Computed values

| Crystal | Symmetry | Case | measured | Method | Remark | Result |
|---|---|---|---|---|---|---|
| HgGa4As4S | R3m, no. 160 | - | - | HLE17 | - | hole effective mass (harmonic mean over directions) 0.085 m_0 |
| BaSrZn2 | R3m, no. 160 | - | - | PBEsol | - | bulk modulus K 17 GPa |
| Pt3Co3Al2 | Pmmm, no. 47 | - | - | PBEsol | - | E_f -0.5 eV/atom |
| Cu3AsS4 | P-43m, no. 215 | - | Cu3AsS4 (Pmn21): band gap = 1.24 eV | HSEsol | - | calculated electronic band gap 0.0 eV |
| Sr4TiCoO8 | Cmmm | - | - | r2SCAN | - | density ρ 5.311 g/cm³; average distance from each atom to its closest neighbor 2.086 Å |
| MgMnPt2N | P4/mmm, no. 123 | - | - | LAK | not the ground state | total magnetic moment per atom 0.8 Bohr magnetons per atom |
| SrBi2O4 | C2/m | - | - | r2SCAN+D3(BJ) | - | electron effective mass m* 0.45 m_0 |
| Ti3Re8Al | P3m1 | -1.5% biaxial strain in the (0001) plane | - | r2SCAN | doubtful: the average over energy may be far from the value at the Fermi level itself, and can even change the other way | density of states N(E) averaged over approximately EF ± 0.4 eV 0.742 states/eV per atom |